Simulation summary

| Formula | Space group | Case | Method | Cell volume per atom [A^3/atom] | experiment |
|---|---|---|---|---|---|
| rhombohedral CoNiSi₂Ge₂ | No. 160 | (2+2) SL | r2SCAN | 13.8 | - |
| Sr2ZrTiO6 | P4/mmm | 1 + 1 superlattice | PBE | 13.5 | - |
| zinc-blende GaAs | - | - | PBEsol | 22.7 | volume 22.59 Å³/atom (diffraction) |
| HfZrSO | P-6m2 | 2 + 2 superlattice | PBE | 14.8 | - |
| hexagonal ordered W₀.₅Mo₀.₅S₂ | No. 187 | - | SevenNet-0+D3(BJ) (machine-learned potential) | 17.2 | - |
| trigonal NbWS₂Te₂ | No. 156 | - | PBE+D3(BJ) | 21.2 | - |
| rhombohedral TaWN | No. 160 | (1+1) SL | PET-OMat-S (machine-learned potential) | 12.8 | - |
| CdTiCSe | Pmm2 | - | PET-MAD-S 1.6 (machine-learned potential) | 19.8 | - |